Crystal & Space group & Case & Method & Remark & Result & experiment \\
\hline
Cs3H2F & Cmcm, no. 63 & - & G0W0+BSE & - & binding energy of the lowest direct exciton 0.955 eV; energy of the lowest bright exciton 3.805 eV; onset of strong absorption (10 per μm) 3.657 eV; reflectance at 589 nm 7.148 %; refractive index at 589 nm 1.730 & - \\
Cr3AgSe8 & C2/m, no. 12 & nonmagnetic calculation & r2SCAN+rVV10 & doubtful: it includes the strain energy of another functional's geometry & energy relative to the ferromagnetic start 675.6 meV per Cr atom & - \\
ordered Ge1.5Si1.5N4 & R3, no. 146 & under biaxial strain of +1.5% in the (0001) plane & GW (G0W0@r2SCAN) & - & calculated smallest direct gap 4.669 eV & - \\
α′-CoFe & - & - & PBEsol & - & net moment 2.24 μB/atom & saturation moment per atom = 2.4 μB (nearly complete atomic order) \\
BaSnS3 & Pm-3m, no. 221 & 12 GPa & vdW-DF-cx & - & Poisson's ratio (Hill average) 0.311; longitudinal speed of sound in a polycrystal 5.785 km/s; transverse speed of sound in a polycrystal 3.027 km/s; elastic Debye temperature 356.2 K & - \\
Mn5Fe2Ni7 & P4/mmm, no. 123 & under biaxial strain of +2.4% in the (001) plane & HSE06 & - & density of states within about 0.4 eV of the Fermi level 0.161 states/eV per atom; spin polarisation near the Fermi level 41.21 %; largest spin moment on one atom 4.027 μB & - \\
Ti4Mn3Ru & Pmmm, no. 47 & under biaxial strain of -1.6% in the (001) plane & PBEsol & - & lattice constant a 2.926 Å; lattice constant b 4.150 Å; lattice constant c 8.505 Å; density 7.354 g/cm³; mean distance to the nearest neighbour 2.537 Å; shortest distance from Ru to its first shell of neighbours 2.539 Å & - \\
Mg14Si5O24 & Pbam & -1% biaxial strain in the (001) plane & PET-MAD-S 1.6+D3(BJ) (machine-learned potential) & - & energy relative to the unstrained cell 2.168 meV/atom; mean in-plane stress, positive in tension -3.667 GPa & - \\
K2InGaTe4 & C2, no. 5 & - & HSE06 & - & density 4.117 g/cm³; mean distance to the nearest neighbour 2.876 Å; lattice constant a 10.38 Å; lattice constant b 30.82 Å; lattice constant c 7.806 Å; β of the conventional cell 131.5 ° & - \\
hexagonal barium titanium selenide & - & - & r²SCAN & - & lattice constant a 7.083 Å; lattice constant c 6.055 Å; density 5.328 g/cm³; mean distance to the nearest neighbour 2.755 Å; shortest distance from Ba to its first shell of neighbours 3.542 Å; longest distance from Ba to its first shell of neighbours 3.644 Å & a = 7.054, c = 6.033 Å (2H-BaNiO3 type) \\
Ti2NbN3 & Immm, no. 71 & - & r²SCAN & - & density of states within about 0.2 eV of the Fermi level 0.419 states/eV per atom & - \\
TaWMo2Co12 & P-6m2, no. 187 & - & PET-OMat-S (machine-learned potential) & - & elastic constant C44 110.7 GPa; Poisson's ratio (Hill average) 0.274; longitudinal speed of sound in a polycrystal 5.954 km/s; transverse speed of sound in a polycrystal 3.324 km/s; elastic Debye temperature 486.7 K & - \\
RbGdS2 & P6_3/mmc, no. 194 & - & PBEsol+SOC & - & largest spin moment on one atom 6.734 μB; largest orbital moment on one atom, in size 0.031 μB & - \\
disilicon dinitride oxide (Si2N2O) & Cmc2_1, no. 36 & - & GW (G0W0@HSE06) & - & calculated band gap 7.51 eV & - \\
CsIn3 & I-4m2, no. 119 & uniaxial strain ∥ [001]: -1.5% & r²SCAN & - & volume 35.6 Å³/atom & unstrained CsIn3 (I-4m2): volume = 34.77 Å³/atom (diffraction) \\
Ge2Te & Cmcm, no. 63 & - & LDA & - & volume 26.3 Å³/atom & - \\
magnesium scandium sulfide (MgSc2S4) & R-3m, no. 166 & - & r2SCAN+rVV10 & - & hole mass (harmonic mean over directions) 1.745 m_e & - \\
Mo3CAs & Cmcm, no. 63 & +1.5% (001) biaxial strain, out-of-plane dimension fixed & r2SCAN+SOC & - & density of states within about 0.2 eV of the Fermi level 0.754 states/eV per atom; energy relative to the unstrained cell 8.551 meV/atom; mean in-plane stress, positive in tension 6.399 GPa & - \\
CoPtCu5 & R3m, no. 160 & under biaxial strain of -1.2% in the (0001) plane & SevenNet-l3i5 (machine-learned potential) & - & energy relative to the unstrained cell 3.826 meV/atom; mean in-plane stress, positive in tension -4.127 GPa & - \\
Mg4IrPtAl2 & P-6m2 & - & LDA & - & density of states within about 0.2 eV of the Fermi level 0.442 states/eV per atom & - \\
ZnSc4As4S & R3m & -1% uniaxial strain along [11-20] & HSE06 & - & calculated band gap 1.93 eV & - \\
CdI2-type hafnium diselenide & - & uniaxial strain ∥ [1-100]: +3% & rev-vdW-DF2 & - & mean electron mass 0.41 m_e & - \\
Ti4Co2LiIn4 & P2/m, no. 10 & - & SevenNet-l3i5 (machine-learned potential) & - & energy of formation -0.32 eV/atom & - \\
Nb3V & Cmcm, no. 63 & uniaxial strain ∥ [001]: -2% & r²SCAN & - & longest distance from V to its first shell of neighbours 3.337 Å; mean transverse strain 0.781 % & - \\